Calculated properties

According to DFT (PBEsol), HoAgS2 (I41/amd) has a cell volume per atom of 20 Å^3/atom. As measured, HoAgS2 (P21) has a volume of 21.78 Å³/atom (diffraction).
According to SevenNet-0 (machine-learned potential), TiTaW2 (P4/mmm) has a cell volume per atom of 17 Å^3/atom.